Simulation summary

GGA-PBEsol run on Co5Pt7 (Cm), neutral Pt-on-Co antisite (site 3 of 5), 36-atom cell, Pt-rich finished: E_form = -0.14 eV
MACE-MPA-0 (machine-learned potential) run on (11-20)-oriented Ta3TiC4 surface (R-3m, no. 166), 6.2 Å thick layer finished: γ_surf = 2.91 J/m2
GGA-PBEsol run on L10 AuCu (P4/mmm, no. 123) finished: B_0 = 172 GPa [expt.: AuCu (alloy, Fm-3m): bulk modulus 163 GPa ((C11+2C12)/3 from measured elastic constants)]
r²SCAN run on (100)-oriented ordered CdSn0.5Ge0.5As2 surface (I-42m, no. 121), 5.9 Å thick layer finished: conduction band minimum below the vacuum level = 4.73 eV
HSE run on (001)-oriented La4Ag2O surface (I4/mmm, no. 139), 15.1 Å thick layer (remark: doubtful: it includes the strain energy of another functional's geometry) finished: γ_surf = 0.66 J/m2
HSE run on (10-10)-oriented Ta2RuFe3 surface (P6_3/mmc, no. 194), 4.1 Å thick layer finished: work function Φ = 4.14 eV
HSE run on RhNiP (P4/nmm, no. 129) finished: calculated VBM–CBM gap = 0.00 eV
LDA run on (11-20)-oriented ordered Ga0.25Al0.75P0.25Sb0.75 surface (R3m, no. 160), 8.5 Å thick layer (remark: doubtful: it includes the strain energy of another functional's geometry) finished: γ_surf = 0.65 J/m2